Calculated properties

In7As5Sb2 (Immm), neutral As interstitial, 28-atom cell / hybrid DFT (HSE06) / density of electronic states g(E) within roughly 0.4 eV on either side of the Fermi level: 0.289 states/eV per atom
Sr2MgGa3Sn4 (No. 21) / DFT (LDA) / density of electronic states g(E) within roughly 0.4 eV on either side of the Fermi level: 0.405 states/eV per atom
ordered Ge3.5Si2.5C (No. 160) / GAM / density of electronic states g(E) within roughly 0.4 eV on either side of the Fermi level: 0.070 states/eV per atom
NbW3S5Te3 (P3m1), P substituting for S (site 3 of 5), 1 in 15 / rVV10 (remark: doubtful) / density of electronic states g(E) within roughly 0.4 eV on either side of the Fermi level: 0.445 states/eV per atom
Nb14WZn (P4/mmm) / r2SCAN+D3(BJ)+SOC / density of electronic states g(E) within roughly 0.4 eV on either side of the Fermi level: 1.031 states/eV per atom
TiNi2Al (P63/mmc), neutral Ni-on-Ti antisite, 32-atom cell / hybrid DFT (HSE06) / density of electronic states g(E) within roughly 0.4 eV on either side of the Fermi level: 0.468 states/eV per atom
MgRuSi4 (No. 69) / r2SCAN+rVV10 / density of electronic states g(E) within roughly 0.4 eV on either side of the Fermi level: 0.138 states/eV per atom
A15 Mo3Al (No. 223), Fe substituting for Mo (FeMo), 16.7% Fe / DFT (LDA) / density of electronic states g(E) within roughly 0.4 eV on either side of the Fermi level: 0.663 states/eV per atom
Sr4BiTe3 (No. 221), I substituting for Te (ITe), 1 in 12 / rVV10 / density of electronic states g(E) within roughly 0.4 eV on either side of the Fermi level: 0.465 states/eV per atom
Mo2CoNi (No. 123), neutral Ni-site vacancy (VNi), 32-atom cell / DFT (r2SCAN) / density of electronic states g(E) within roughly 0.4 eV on either side of the Fermi level: 0.770 states/eV per atom / spin polarisation in the vicinity of the Fermi level: 10.27 % / net μ_spin per cell: 7.387 μ_B / largest local magnetic moment (spin contribution): 1.371 μ_B
ScHfN2 (P4/mmm), Sn substituting for Hf, 1 in 8 / DFT (r2SCAN) / density of electronic states g(E) within roughly 0.4 eV on either side of the Fermi level: 0.247 states/eV per atom
Ni2Ge (dinickel germanide) (No. 194), Ta substituting for Ge (TaGe), 8.33% Ta / DFT (LDA) / density of electronic states g(E) within roughly 0.4 eV on either side of the Fermi level: 0.569 states/eV per atom
Ba2Cu2CoO2Se2 (I4/mmm) / DFT (r2SCAN) (remark: doubtful: the cells may be in different spin or electronic states, so their differences needn't come from the stated change) / density of electronic states g(E) within roughly 0.4 eV on either side of the Fermi level: 0.250 states/eV per atom / spin polarisation in the vicinity of the Fermi level: -53.14 %
Pd2Ni2GeSi (No. 99) / DFT (r2SCAN) / density of electronic states g(E) within roughly 0.4 eV on either side of the Fermi level: 0.193 states/eV per atom
double perovskite Ba2CoWO6 / DFT-PBEsol / density of electronic states g(E) within roughly 0.4 eV on either side of the Fermi level: 0.327 states/eV per atom / spin polarisation in the vicinity of the Fermi level: -93.06 % / largest local magnetic moment (spin contribution): 2.587 μ_B; vs measured: ordered moment = 2 μB (cubic double perovskite, rock-salt ordered, powder, for Co, 2 K, neutron diffraction)
TiCoAl (No. 194), Zn substituting for Al (ZnAl) (site 1 of 2), 1 in 12 / v2-sregTM (remark: doubtful: the average over energy may be far from the value at the Fermi level itself, and can even change the other way) / density of electronic states g(E) within roughly 0.4 eV on either side of the Fermi level: 0.409 states/eV per atom
TiTaMo6 (P4/mmm) / DFT (r2SCAN) / density of electronic states g(E) within roughly 0.4 eV on either side of the Fermi level: 0.625 states/eV per atom
RuNi4Si10 (No. 166), Ge substituting for Si (GeSi) (site 4 of 5), 10% Ge / DFT-PBEsol / density of electronic states g(E) within roughly 0.4 eV on either side of the Fermi level: 0.286 states/eV per atom
Pd5CuSn2 (No. 55), neutral N interstitial (N(i)), 32-atom cell / HSE03 / density of electronic states g(E) within roughly 0.4 eV on either side of the Fermi level: 0.296 states/eV per atom
W5Al2C3 (No. 166), Re substituting for W (ReW) (site 3 of 3), 1 in 20 / DFT (r2SCAN) (remark: doubtful: the cells may differ in a second way, such as a distortion that only some of them made, so their differences needn't come from the stated change) / density of electronic states g(E) within roughly 0.4 eV on either side of the Fermi level: 0.550 states/eV per atom
Nb5B2P (I4/mcm), Se substituting for P, 25% Se / hybrid DFT (HSE06) / density of electronic states g(E) within roughly 0.4 eV on either side of the Fermi level: 0.231 states/eV per atom
Mg2RhAu (Fm-3m), neutral Rh-on-Au antisite, 32-atom cell / DFT (r2SCAN) / density of electronic states g(E) within roughly 0.4 eV on either side of the Fermi level: 0.318 states/eV per atom
Sn3Ge4 (No. 2), Tl substituting for Sn (TlSn) (site 3 of 3), 1 in 12 / DFT (r2SCAN) / density of electronic states g(E) within roughly 0.4 eV on either side of the Fermi level: 0.122 states/eV per atom
HfWZn4 (No. 216), neutral Hf-on-Zn antisite defect (HfZn), 24-atom cell / LAK / density of electronic states g(E) within roughly 0.4 eV on either side of the Fermi level: 0.505 states/eV per atom
Mg2FeO4 (No. 141) / r2SCAN-L / density of electronic states g(E) within roughly 0.4 eV on either side of the Fermi level: 0.398 states/eV per atom / spin polarisation in the vicinity of the Fermi level: 100 % / largest local magnetic moment (spin contribution): 3.220 μ_B
Au3Cu5 (No. 65), neutral Cu-site vacancy (VCu) (site 1 of 3), 32-atom cell / r2SCAN+SOC / density of electronic states g(E) within roughly 0.4 eV on either side of the Fermi level: 0.276 states/eV per atom
SrAg2Al3 (P6/mmm), Cu substituting for Ag, 1 in 12 / hybrid DFT (HSE06) / density of electronic states g(E) within roughly 0.4 eV on either side of the Fermi level: 0.236 states/eV per atom
Ta2V3W (R-3m), neutral V-on-W antisite, 24-atom cell / HISS+SOC / density of electronic states g(E) within roughly 0.4 eV on either side of the Fermi level: 0.579 states/eV per atom
Hg2Mo2Ni3Ir (No. 107) / DFT-PBEsol / density of electronic states g(E) within roughly 0.4 eV on either side of the Fermi level: 0.682 states/eV per atom / Voigt–Reuss–Hill shear modulus: 72.80 GPa / E_Hill: 194.5 GPa / highest Gamma-point phonon wavenumber of the calculated cell: 248.6 1/cm / enthalpy of mixing ΔH_mix from the P4/mmm end members HgMoIr2 and HgMoNi2: 2.860 meV/atom / Poisson's ratio (Voigt–Reuss–Hill average): 0.336
Mg2AuAg (No. 123), Cu substituting for Mg (CuMg), 1 in 16 / DFT (r2SCAN) / density of electronic states g(E) within roughly 0.4 eV on either side of the Fermi level: 0.265 states/eV per atom
Pt7Ag5 (No. 25) / DFT (r2SCAN) / density of electronic states g(E) within roughly 0.4 eV on either side of the Fermi level: 0.691 states/eV per atom
La7Pt2Te2 (No. 44), Zr substituting for La (ZrLa) (3-fold site), 1 in 21 / vdW-DF3-opt2 / density of electronic states g(E) within roughly 0.4 eV on either side of the Fermi level: 1.088 states/eV per atom